Calculated properties

compound & symmetry & case & method & remark & result & measured \\
\hline
Ti₈CN₇ & Cmmm & - & r²SCAN & - & a 6.010 Å; b 12.03 Å; c 4.250 Å; density ρ 5.330 g/cm3; mean nearest-neighbor separation 2.117 Å; minimum distance from C to its nearest neighbors 2.107 Å & - \\
hafnium tin sulfide HfSn₃S₈ & P4̄m2 & under 1.5 GPa pressure & r2SCAN+D3(BJ) & - & a 4.234 Å; c 14.56 Å; density ρ 5.032 g/cm3; mean nearest-neighbor separation 2.462 Å; minimum distance from Hf to its nearest neighbors 2.423 Å; longest Hf bond length in the first coordination shell 2.423 Å & - \\
BaBiO₃ (barium bismuth oxide) & Pm3̄m & - & GGA-PBE & - & a 4.421 Å; density ρ 7.576 g/cm3; mean nearest-neighbor separation 2.394 Å & BaBiO3 (orthorhombic): density = 7.88 g/cm³ \\
ordered Sn₀.₂₅Si₀.₇₅ & R3m & -1.5% uniaxial deformation along [0001] & GGA-PBEsol & - & a 4.046 Å; c 19.56 Å; density ρ 3.646 g/cm3; mean nearest-neighbor separation 2.400 Å; minimum distance from Si to its nearest neighbors 2.325 Å; longest Si bond length in the first coordination shell 2.573 Å & - \\
ordered Ge₀.₂₅Si₀.₇₅O₂ & Cmmm & +1.5% (010) biaxial strain & GGA-PBE & - & a 6.140 Å; b 6.076 Å; c 5.577 Å; density ρ 4.547 g/cm3; mean nearest-neighbor separation 1.807 Å; minimum distance from Ge to its nearest neighbors 1.896 Å & - \\
titanium tantalum nitride TiTaN₂ & P3m1 & - & r²SCAN & - & a 3.184 Å; c 5.722 Å; density ρ 8.489 g/cm3; mean nearest-neighbor separation 1.973 Å; minimum distance from Ta to its nearest neighbors 2.017 Å; longest Ta bond length in the first coordination shell 2.112 Å & - \\
hcp metallic silver & P6₃/mmc & -1.5% (0001) biaxial strain & GGA-PBE & - & a 2.889 Å; c 4.865 Å; density ρ 10.19 g/cm3; mean nearest-neighbor separation 2.889 Å; minimum distance from Ag to its nearest neighbors 2.889 Å; longest Ag bond length in the first coordination shell 2.949 Å & unstrained Ag (P63/mmc): a = 2.93, c = 4.79 Å (diffraction); unstrained Ag (phase not stated): density = 10.5 g/cm³ (293 K, cubic) \\
tin platinum telluride SnPtTe₄ & P2/m & -2% uniaxial deformation along [010] & PBE+D3(BJ) & - & a 5.430 Å; b 4.056 Å; c 7.298 Å; density ρ 8.517 g/cm3; mean nearest-neighbor separation 2.769 Å; minimum distance from Sn to its nearest neighbors 2.960 Å & - \\
FePtNi6 & P4/mmm & - & GGA-PBE & - & a 3.606 Å; c 7.174 Å; density ρ 10.74 g/cm3; mean nearest-neighbor separation 2.504 Å; minimum distance from Fe to its nearest neighbors 2.489 Å; longest Fe bond length in the first coordination shell 2.550 Å & - \\
Ni₃Fe₃P₄Cl₄ & Imm2 & - & GGA-PBE & not the ground state & a 6.353 Å; b 6.358 Å; c 11.07 Å; density ρ 4.527 g/cm3; mean nearest-neighbor separation 2.226 Å & - \\
cobalt gallium aluminum oxide Co₂GaAlO₅ & P6₃/mmc & - & PBE+U & - & a 3.187 Å; c 22.57 Å & - \\
GaAl3O6 & Cm & +1% uniaxial strain along [100] & GGA-PBE & - & a 12.22 Å; b 2.976 Å; c 5.706 Å; density ρ 4.065 g/cm3; mean nearest-neighbor separation 1.812 Å; minimum distance from O to its nearest neighbors 1.774 Å & - \\